DFT results

FeKO2 [P31c] by r2SCAN → average volume per atom 20.2 Å^3/atom [expt.: FeKO2 (Pbca): volume 15.55 Å³/atom (diffraction)]
ordered Mg0.25Hg0.75Te [P-43m] by r²SCAN+rVV10 → average volume per atom 34.4 Å^3/atom